Calculated properties

Formula & Symmetry & System & experiment & Method & Computed energy gap [eV] \\
\hline
Li10Ba2Cu19 & P-6m2 & - & - & r²SCAN & 0.00 \\
Li2O & Fm-3m & - & band gap 8.0 eV & r²SCAN & 5.75 \\
Ag8HgCdIn7AsTe7S7 & P1 & no spin & - & HSEsol & 1.19 \\
monoclinic CuNaO6P2 & C2/c, No. 15 & - & - & HSE & 4.02 \\
CsAg2VSe3S & P1 & - & - & G0W0 with spin-orbit coupling & 1.92 \\
tetragonal Au6PdTl & I4/mmm, No. 139 & - & - & r²SCAN & 0.00 \\
cubic Cd3HgTe4 & P-43m, No. 215 & - & Cd0.75Hg0.25Te (alloy, F-43m): optical gap 1.03 eV (film, electrodeposited, annealed at 300 C, optical absorption) & G0W0 with spin-orbit coupling & 0.96 \\
orthorhombic CaO6Pb2Sr & Pmn2_1, No. 31 & - & - & HSE & 1.55 \\
AgCu3TiTe4 & P-43m & - & - & r2SCANh & 1.74 \\
triclinic AsBe31Te31Tl & P1, No. 1 & - & - & HSE & 1.92 \\
LuBO3 & Pnma & - & - & HSE & 6.61 \\
rhombohedral BaLaMgO6Ta & R3, No. 146 & - & - & HSE & 5.86 \\
triclinic GeHf3O8 & P-1, No. 2 & - & - & HSE & 5.35 \\
Rb3As2Cl9 & P-3m1 & - & - & r2SCAN+rVV10 & 2.52 \\
triclinic Al22GaGdGe6O48 & P1, No. 1 & - & - & HSE & 5.42 \\
trigonal CaIr2P2 & P3_221, No. 154 & - & - & HSE & 0.73 \\
orthorhombic Ca25NiS24 & Immm, No. 71 & - & - & HSE & 1.31 \\
hexagonal Al3C3Y & P6_3/mmc, No. 194 & - & - & evGW0 & 0.70 \\
Ba2BeS2F2 & Ibam & - & - & HSE & 4.53 \\
triclinic Hg9S11Sr3Te & P1, No. 1 & - & - & r2SCAN+rVV10 & 1.70 \\
monoclinic Ba6Cu5Ge4Li5MgS24Si2 & P2, No. 3 & - & - & HSE & 2.11 \\
triclinic Al7CaGaMn3Te16 & P1, No. 1 & - & - & r²SCAN & 1.58 \\
tetragonal Ba2CeO4 & I4/mmm, No. 139 & - & - & HSE & 4.37 \\
hexagonal GaN & P6cc, No. 184 & - & GaN (P63mc): band gap 3.5 eV (bulk) & HSE & 3.04 \\